{"compound": "C6H22N4O16P4Zn4", "space_group": "P-1, no. 2", "method": "r²SCAN+rVV10", "band gap pressure coefficient [meV/GPa]": 79.3, "calculated dE_g/d ln V [eV]": -3.56, "calculated logarithmic volume derivative of the minimum direct bandgap [eV]": -3.67, "inverse volume compressibility [GPa]": 44.9}
{"compound": "Al3NiNb3Si2", "space_group": "P-62m, no. 189", "method": "r²SCAN", "bare conduction-electron plasma energy Ep [eV]": 1.79, "minimum principal-axis bare plasma energy ħω_p,min [eV]": 1.59, "ħω of the lowest plasmon [eV]": 19.28, "−ε1/ε2 at 633 nm": 0.44, "solar absorptance at zero transmittance [%]": 43, "visible light transmittance of a 10 nm film [%]": 30}
{"compound": "NbCuO3", "space_group": "P-1, no. 2", "method": "HSE06", "calculated smallest direct gap [eV]": 2.53, "calculated E_gap with SO coupling [eV]": 2.32, "observed": "NbCuO3 (C2/m): smallest direct gap = 2.09 eV (powder, diffuse reflectance); NbCuO3 (monoclinic, C2/m): band gap = 2.0 eV"}
{"compound": "IrVNb2", "space_group": "P42/mmc, no. 131", "method": "r²SCAN", "magnitude of the V quadrupole coupling constant [MHz]": 1.42, "highest V NQR frequency [MHz]": 0.304}
{"compound": "HfFe4Zn", "space_group": "F-43m", "method": "r²SCAN", "plasma frequency [eV]": 3.66, "root-mean-square Fermi velocity [×10⁵ m/s]": 2.18, "ρ0λ product [×10⁻¹⁶ Ω m²]": 11.1, "spin polarisation of the current [%]": 46}
{"compound": "Tl2SiSeS2", "space_group": "P-1, no. 2", "method": "r²SCAN+rVV10", "convex hull distance ΔE_hull [meV per atom]": 0.0, "atomization energy per atom [eV/atom]": 3.72, "theoretical density [g/cm³]": 6.02, "ΔHf (incl. SOC) [eV/atom]": -0.605}
{"compound": "AlGaAu2La", "space_group": "P4/nmm, no. 129", "method": "r²SCAN", "volume-specific absorption cross-section σ_abs/V of a small sphere in H₂O (400–700 nm) [μm²/μm³]": 24, "volume-specific absorption cross-section σ_abs/V of a small sphere in H₂O (700–1350 nm) [μm²/μm³]": 5.2}
{"compound": "Pt9Zr2Y", "space_group": "P4/mmm, no. 123", "method": "r²SCAN", "occupation n_4d per Y atom": 2.2, "DOS-weighted average of E − EF over occupied Y 4d states [eV]": -3.52, "occupation n_4d per Zr atom": 2.9, "DOS-weighted average of E − EF over occupied Zr 4d states [eV]": -3.77, "occupation n_5d per Pt atom": 9.0, "DOS-weighted average of E − EF over occupied Pt 5d states [eV]": -3.46}